formula & symmetry & system & functional & remark & highest-frequency Γ mode without LO–TO splitting [cm^-1] & experimental value \\
\hline
barium metatitanate & Amm2 & - & DFT (PBEsol) & without LO-TO splitting & 520 & highest zone-centre phonon = 532 cm⁻¹ (Raman scattering) \\
NaYbTe$_{2}$ & R$\bar{3}$m & - & DFT (PBEsol) & without LO-TO splitting & 160 & - \\
zinc monoselenide & - & -2% [111] uniaxial strain & DFT (PBEsol) & without LO-TO splitting & 215 & unstrained ZnSe (zinc blende, F-43m): highest zone-centre phonon = 205 cm⁻¹ (powder, 300 K, Raman scattering) \\
In$_{3}$PAsSb & P3m1 & - & DFT (PBEsol) & without LO-TO splitting & 300 & - \\
Sr2HfSnO6 & Fm-3m & - & r2SCAN meta-GGA & without LO-TO splitting & 852 & - \\
MnLi & Pm-3m & - & DFT (PBE) & not the ground state; without LO-TO splitting & 396 & - \\
InGaN$_{2}$ & P$\bar{4}$m2 & (001) plane strained biaxially by +1%, remaining dimensions unchanged & DFT-LDA & without LO-TO splitting & 608 & - \\
CdMgSSe & P3m1 & - & DFT (PBEsol) & without LO-TO splitting & 331 & - \\
thallium monobromide & - & atomically thin sheet, ε$_{biax}$ = +0.8% in plane & PET-OMAD-S (machine-learned potential) & without LO-TO splitting & 109 & - \\
ReMoO6 & P4/mbm & - & PET-OMat-S (machine-learned potential) & without LO-TO splitting & 1009 & - \\
CdTe & Fm-3m & on the lattice of MnTe & DFT (PBE) & without LO-TO splitting & 137 & unstrained CdTe (F-43m): highest zone-centre phonon = 141 cm⁻¹ (Raman scattering) \\
Al$_{8}$P$_{3}$As$_{5}$ & R3m & - & PET-MAD-S 1.6+D3(BJ) (machine-learned potential) & without LO-TO splitting & 466 & - \\
Tl2ClI & Amm2 & -3% uniaxial strain along [100] & MACE-MPA-0 (machine-learned potential) & without LO-TO splitting & 117 & - \\
Hf$_{5}$SiN$_{8}$ & I$\bar{4}$ & - & PET-OMat-S (machine-learned potential) & without LO-TO splitting & 797 & - \\
Al$_{4}$PSb$_{3}$ & P$\bar{4}$m2 & - & PET-MAD-S 1.6 (machine-learned potential) & without LO-TO splitting & 387 & - \\
Pd5NiGeSi2 & Amm2 & - & PET-OMat-S (machine-learned potential) & without LO-TO splitting & 362 & - \\
Al$_{4}$PSb$_{2}$As & Pmm2 & at a pressure of 8 GPa & r2SCAN meta-GGA & without LO-TO splitting & 447 & - \\
Cu$_{2}$AuBi & F$\bar{4}$3m & - & DFT (PBEsol) & without LO-TO splitting & 100 & - \\
RuCu$_{2}$Al$_{3}$ & Fmm2 & - & MACE-MPA-0 (machine-learned potential) & without LO-TO splitting & 385 & - \\
NaCuSe & P4/nmm & -1% [110] uniaxial strain & DFT-LDA & without LO-TO splitting & 211 & - \\
Hf$_{4}$Si$_{3}$Ge & Cmmm & - & PET-OMAD-S (machine-learned potential) & without LO-TO splitting & 339 & - \\
Sn$_{3}$Ge$_{3}$N$_{8}$ & Pm & - & PET-OMat-S (machine-learned potential) & doubtful: the cell isn't fully relaxed; without LO-TO splitting & 807 & - \\
trigonal Se & P3221 & at 4 GPa & PET-MAD-S 1.6+D3(BJ) (machine-learned potential) & without LO-TO splitting & 214 & Se (P3221) at ambient pressure: highest zone-centre phonon = 237 cm⁻¹ (Raman-active A1 mode) \\
In$_{2}$AlGaO$_{6}$ & R3 & - & SevenNet-0 (machine-learned potential) & without LO-TO splitting & 626 & - \\